Calculated properties

forsterite (magnesium orthosilicate) / AM05 / unit cell dimension a 10.249 angstrom / cell length b 6.006 angstrom / c lattice constant 4.771 angstrom [observed: a = 10.193, b = 5.977, c = 4.752 Å (296 K, diffraction, on the paper's own axes)]